Calculated properties

GW (G₀W₀@r²SCAN) gives Cd5Se3Te2 (space group Imm2) a computed smallest direct gap of 1.295 eV. As measured, CdSe0.6Te0.4 (hexagonal, P63mc) has a band gap of 1.55 eV (film, optical absorption).
LDA (VWN) gives MgAgCl<sub>3</sub> (space group R-3) a computed smallest direct gap of 2.776 eV.
B3LYP predicts that CsScSe<sub>2</sub> (space group R-3m) has a computed smallest direct gap of 3.293 eV.
DSH predicts that 3R-MoS2 (space group R3m) (+3% uniaxial strain along [0001]) has a computed smallest direct gap of 2.212 eV.